First-principles data

Cd5ZnSeS3Te2 (Cm), -3% biaxial strain in the (010) plane, other dimensions held | r²SCAN | energy relative to the unstrained cell: 19.46 meV/atom | mean in-plane stress, positive in tension: -3.928 GPa
rhombohedral WAl₅ (#155), +2.4% uniaxial strain parallel to [1-100] | LDA (VWN) | computed band gap: 0.0 eV
SrCa3P2 (R-3m) | HSE06+D3(BJ) | formation energy: -0.9 eV per atom
MoWGe4 (Cmmm) | PBEsol | density of states within about 0.4 eV of the Fermi level: 0.267 states/eV per atom | highest zone-centre vibration of the computed cell: 267.4 cm⁻¹ | energy of mixing from WGe2 and MoGe2 in the I4/mmm structure: -1.546 meV/atom
rhombohedral VInO₃ (#148) | r²SCAN | lowest optical phonon at the zone centre (negative if imaginary): 139.1 cm⁻¹
tetragonal Lu₂NBi (#129) | PBEsol | formation energy: -1.3 eV per atom
MgSnO3 (Cmcm) | PBEsol | volume: 11 Å³ per atom
triclinic CuBiW₂O₈ (#1), (001) in-plane biaxial strain of +1% | DD-r2SCANH | computed band gap: 2.5 eV; vs measured: unstrained CuBiW2O8 (P1): band gap = 1.97 eV (powder, band-edge photoluminescence)
C40 chromium disilicide (#180), (0001) in-plane biaxial strain of -2% | PBEsol (remark: without LO-TO splitting) | highest zone-center phonon: 500 cm⁻¹; vs measured: unstrained CrSi2 (P6422): highest zone-centre phonon = 456 cm⁻¹ (single crystal, 295 K, circularly polarised Raman)
Mg2GeO4 (Imma) | r²SCAN | volume: 10 Å³ per atom; vs measured: Mg2GeO4 (Fd-3m): volume = 10.01 Å³/atom (diffraction)
Mg4BiAsN6 (Cm) | PBEsol (remark: without LO-TO splitting) | highest zone-center phonon: 761 cm⁻¹
trigonal Mg₂HgZn₅S₈ (#156) | HSE06 | lowest optical phonon at the zone centre (negative if imaginary): 22.74 cm⁻¹
Mg2SnPbS2Se2 (Cm), -1% uniaxial strain along [001] | PBEsol (remark: doubtful) | static dielectric constant: 50
monoclinic YBi₃O₂S₄ (#8) | r²SCAN | hole mass (harmonic mean over directions): 0.816 m_e | highest zone-centre vibration of the computed cell: 479.4 cm⁻¹
Mg2AgGaSe4 (I-42m) | PBEsol | formation energy: -0.8 eV per atom
RbKPdBr4 (Pmmm), at 6 GPa | PBEsol+DMFT | largest lasting moment of a d shell in the paramagnet: 0.015 μB | largest instantaneous moment of a d shell: 0.792 μB